HfTiO4 (hafnium titanium oxide) (I-4m2), +2.4% biaxial strain in the (001) plane by DFT (PBEsol) -> volume 13 Å³ per atom
intermetallic Li4Na2HgPb (P4/mmm), +1.6% biaxial strain in the (001) plane by DFT (PBEsol) -> volume 21 Å³ per atom
hcp Co, +1.6% biaxial strain in the (0001) plane by DFT (PBEsol) -> volume 11 Å³ per atom [observed: unstrained Co (P63/mmc): volume 11.07 Å³/atom (diffraction)]
K3CoZn2F9 (C2/m) by PBE+U -> volume 14 Å³ per atom